Crystal, Symmetry, Case, Theory, Remark, Atomic volume [Å³/atom], observed
Cl4P3SbZn4, Cm, -, PET-OMAD-S+D3(BJ) (machine-learned potential), -, 21.9, -
Hf3NbO8, Cmmm, uniaxially strained by -2% along [001], MACE-MPA-0 (machine-learned potential), -, 10.8, -
C28H24N2O4S4, P-1, -, r2SCAN+rVV10, -, 10.0, "volume 10.78 Å³/atom (296 K, diffraction)"
NNbRu, P4/nmm, -, r²SCAN, -, 12.0, -
MnNiPd2, P4/mmm, -, PET-OMat-S (machine-learned potential), not the ground state, 14.1, -
t-Te, -, -, LDA, -, 32.1, volume 33.94 Å³/atom (diffraction)
rock-salt InTe, -, uniaxially strained by +2.4% along [111], rSCAN, -, 30.4, unstrained InTe (Fm-3m): volume 29.22 Å³/atom (diffraction)
Pb2Cd2SnSe5, P-1, P-1 order with 50% unlike pairs, MACE-MPA-0 (machine-learned potential), -, 27.0, -